Sr$_2$Ge$_3$O$_8$ [No. 12]
functional: MACE-MPA-0 (machine-learned potential)
volume: 13.2 Å³/atom

MgZnPt6 [Fm-3m], -0.8% biaxial strain in the (111) plane
functional: BEEF-vdW
volume: 15.5 Å³/atom

Ta$_2$Nb$_4$As$_3$N$_3$ [No. 8]
functional: PET-OMAD-S (machine-learned potential)
volume: 13.9 Å³/atom

TiPtSi2 [Pmmm], -3% uniaxial strain along [010]
functional: r2SCAN
volume: 14.2 Å³/atom

C$_{12}$H$_{14}$Cl$_2$N$_2$O$_8$ [No. 2], at p = 4.5 GPa
functional: r2SCAN+rVV10
volume: 8.2 Å³/atom
measured: C12H14Cl2N2O8 (P-1) at ambient pressure: volume = 10.17 Å³/atom (120 K, diffraction)

SeO2Cl2 [Fdd2], at 8 GPa
functional: rev-vdW-DF2
volume: 16.7 Å³/atom

Hg$_2$SiTe$_4$ [No. 121]
functional: r2SCAN
volume: 34.7 Å³/atom

HfZr2Ni4Ge4 [Immm], -1% uniaxial strain along [100]
functional: r2SCAN
volume: 14.8 Å³/atom

Nb$_2$V$_2$PdIn [No. 35], uniaxial strain ε = -0.8% along [010]
functional: PBEsol
volume: 15.9 Å³/atom

Ge$_4$SiC [No. 156], at p = 5 GPa
functional: GFN1-xTB (tight binding)
volume: 18.6 Å³/atom

Li6PO5Cl [F-43m]
functional: r2SCAN
volume: 10.6 Å³/atom

Se (elemental selenium) [No. 12], at p = 8 GPa
functional: HSE06+D3(BJ)
volume: 19.6 Å³/atom
measured: Se (P21/c) at ambient pressure: volume = 30.13 Å³/atom (diffraction)

CePtPO [P4/nmm]
functional: PBEsol
volume: 15.8 Å³/atom

WMn$_2$Ge [No. 123]
functional: rSCAN
volume: 12.5 Å³/atom

IrAlO$_4$ [No. 109]
functional: PBEsol
volume: 9.7 Å³/atom

C4H6As10 [P21/c]
functional: rVV10
volume: 18.0 Å³/atom